Calculated properties

Formula; Space group; Case; observed; Functional; Mean atomic volume [Å³/atom]
Fe5 Sn1; P-3m1; -; -; DFT-LDA; 12
C20H14F4O4; P-1; at 1 GPa; C20H14F4O4 (P-1) at ambient pressure: volume = 10.56 Å³/atom (203 K, diffraction); HSE06+D3(BJ); 9
Fe1 Pb1 Sn1; Ima2; alternating spin-up and spin-down (001) planes; -; r2SCAN meta-GGA; 21
PdCu2Si; P4/mmm; -; -; r2SCAN meta-GGA; 13
Ba2 Co1 O2 S2 Zn1; P3m1; +1.2% biaxial strain parallel to (0001); -; DFT (PBEsol); 20
Mo1 Pt2; Immm; -; volume = 14.77 Å³/atom (diffraction); r2SCAN meta-GGA; 15
1T-VTe2; P-3m1; spins alternating (10-10) planes; VTe2 (C2/m): volume = 24.47 Å³/atom (diffraction); rev-vdW-DF2; 25
Ge2 S2 Se1 Te1; Pm; -; -; r2SCAN+D3(BJ); 23
Hf3Zr3CoBi2; P-62m; -; -; r2SCAN meta-GGA; 22
Zr3S2Se2Te2; P3m1; -; -; rev-vdW-DF2; 26
Bi1 Te1; F-43m; -; Bi1 Te1 (P-3m1): volume = 33.89 Å³/atom (diffraction); r2SCAN meta-GGA; 46
P1 Pt1; R-3m; -4.5% biaxial strain parallel to (0001); -; r2SCAN meta-GGA; 17